First-principles data

1. In2GaAl2As5(010) (#8), 8.3 Å film: HSE06@PBE ionisation energy 5.5 eV
2. ordered Mg0.5Zn0.5O(11-20) (#156), 4.9 Å film: PBEsol calculated min. direct gap 2.263 eV; vs lab value: Mg0.5Zn0.5O (alloy, P63mc): band gap 4.5 eV (film)
3. MgAlB4 (Immm), Ga substituting for Al, 1 in 4: r2SCAN DOS within ~0.4 eV of E_F 0.134 states/eV per atom
4. MgHf2O5(001) (#63), 5.2 Å film: r2SCAN ionisation energy 5.7 eV